Calculated properties

PET-MAD-S 1.6 (machine-learned potential) gives Pb6S5Se [P-6m2] (remark: without LO-TO splitting) a highest Γ-point phonon frequency of 240 cm-1.

DFT (PBEsol) gives AgLi$_3$Ni$_3$O$_8$ [R-3m] (under 5 GPa) a magnetic moment of 0.2 Bohr magnetons per atom.

HSEsol gives BN [F-43m] (-2.4% biaxial strain in the (001) plane) a calculated minimum direct energy gap of 10.49 eV. In experiments on BN (hexagonal (h-BN), P63/mmc), the smallest direct gap is 6.4 eV (film, 300 K, photocurrent spectroscopy).

DFT (PBEsol) predicts that PbTe$_2$Zn [I4/mcm] (under 4 GPa) has a V/N of 25 Å³/atom.

rSCAN predicts that GeO$_8$Si$_2$Ti [Immm] (under biaxial strain of -1% in the (100) plane) has a direction-averaged hole mass m$_h$ (harmonic mean) of 1.409 m_e and an elastic strain energy of 2.695 meV per atom.

DFT (PBEsol) predicts that AlCu$_7$ [R-3m] has a density of electronic states g(E) within roughly 0.2 eV on either side of the Fermi level of 0.305 states/eV per atom.

HSE06@PBE predicts that Ga$_3$InO$_6$ [Cm] (under biaxial strain of -2.4% in the (100) plane) has a calculated band gap E$_g$ of 3.3 eV. When In0.5Ga1.5O3 (alloy, monoclinic beta-Ga2O3 type (dominant), C2/m) is measured, the band gap is 4.55 eV (film).

DFT (PBE) gives Ge2N2O [Imm2] (-1.5% uniaxial strain along [010]) a V/N of 14 Å³/atom. In experiments on unstrained Ge2N2O (Cmc21), the volume is 13.68 Å³/atom (diffraction).

PET-MAD-S 1.6 (machine-learned potential) predicts that CdHg$_3$S$_6$Zn$_2$ [P3m1] has a V/N of 24 Å³/atom.

MACE-MPA-0 (machine-learned potential) predicts that ZrMoSi [P-62m] has an arithmetic mean of the Voigt and Reuss shear moduli of 94.21 GPa, an isotropic Young's modulus in the Voigt–Reuss–Hill (VRH) scheme of 244.0 GPa, an elastic tensor component C$_{11}$ of 330.8 GPa, an elastic tensor component C$_{12}$ of 151.6 GPa, an elastic tensor component C$_{13}$ of 134.7 GPa and an elastic tensor component C$_{33}$ of 288.9 GPa.

PBE+D3(BJ) predicts that W4SSe7 [P3m1] (+2.4% biaxial strain in the (0001) plane) has a V/N of 20 Å³/atom.

PBE+U predicts that AsAuGd [Pnma] has a maximum local spin moment of 6.950 Bohr magnetons.

DFT (LDA) gives Hf$_3$S$_6$Se$_2$Zr [Pm] (under biaxial strain of +4.5% in the (001) plane) a direction-averaged hole mass m$_h$ (harmonic mean) of 0.517 m_e, an elastic strain energy of 42.75 meV per atom and a mean in-plane stress (negative in compression) of 6.700 GPa.

DFT (PBE) predicts that C$_2$N$_3$Zr$_5$ [R-3m] (under biaxial strain of -1.2% in the (0001) plane) has a calculated band gap E$_g$ of 0.0 eV.

GW (G0W0@PBEsol) predicts that Cd$_2$SSe [P3m1] (under 1.5 GPa) has a calculated minimum direct energy gap of 1.449 eV.

DFT (PBEsol) predicts that CdMgSe$_2$ [P3m1] has a calculated band gap E$_g$ of 1.3 eV.